DFT results

- alpha-CsPbBr3: LAK volume 43.2 Å³ per atom [experiment: volume = 40.45 Å³/atom (diffraction)]
- PtPdSnSi (space group Pmc21): RPBE volume 18.5 Å³ per atom
- B2 RhAl (space group Pm-3m), at 6 GPa: rSCAN volume 13.0 Å³ per atom
- NaYbS2 (space group R-3m, no. 166): SevenNet-0+D3(BJ) (machine-learned potential) volume 21.9 Å³ per atom [experiment: volume = 22.07 Å³/atom (diffraction)]
- AgCu2Ga (space group P4/mmm, no. 123), +3% biaxial strain in the (001) plane: DFT (PBEsol) volume 13.6 Å³ per atom
- ZrSnO4 (space group P-3m1, no. 164), +1.5% biaxial strain in the (0001) plane: DFT-LDA volume 13.5 Å³ per atom
- SnSiC2 (space group P3m1, no. 156), P3m1 order with 38% unlike pairs: PET-MAD-S 1.6 (machine-learned potential) volume 13.2 Å³ per atom
- Ba2HfZrO6 (space group Fm-3m), -0.5% biaxial strain in the (001) plane: PET-OMat-S (machine-learned potential) volume 14.9 Å³ per atom
- CaCu5-type LaNi5, +1.5% biaxial strain in the (11-20) plane: PET-OMat-S (machine-learned potential) volume 14.4 Å³ per atom [experiment: unstrained LaNi5 (P6/mmm): volume = 14.46 Å³/atom (diffraction)]
- SrPbPBr (space group Pmm2, no. 25): DFT (PBEsol) volume 40.0 Å³ per atom
- W2MoO9 (space group Cmmm, no. 65), +1% biaxial strain in the (010) plane: PET-OMat-S (machine-learned potential) volume 15.8 Å³ per atom
- Ca2AuGe (space group Amm2, no. 38): DFT (PBEsol) volume 24.2 Å³ per atom